According to MACE-MPA-0 (machine-learned potential), monoclinic Sn₅Ge₇ [C2] ((010) in-plane biaxial strain of -1.5%) has an atomic volume of 25.4 A^3/atom.
According to EAM (force field), rhombohedral ordered W₀.₂₅Mo₀.₇₅ [R3̄m] (uniaxial strain ε = -2.4% along [11̄00]) has an atomic volume of 15.6 A^3/atom.
As measured, unstrained WN (P-6m2) has a volume of 10.23 Å³/atom (diffraction). At the SevenNet-0 (machine-learned potential) level, WC-type tungsten mononitride (uniaxial strain ε = +1.6% along [11̄00]) shows an atomic volume of 10.4 A^3/atom.
At the PET-OMAD-S+D3(BJ) (machine-learned potential) level, monoclinic TiGe₃O₈ [C2/m] ((010) in-plane biaxial strain of +2%) shows an atomic volume of 9.8 A^3/atom.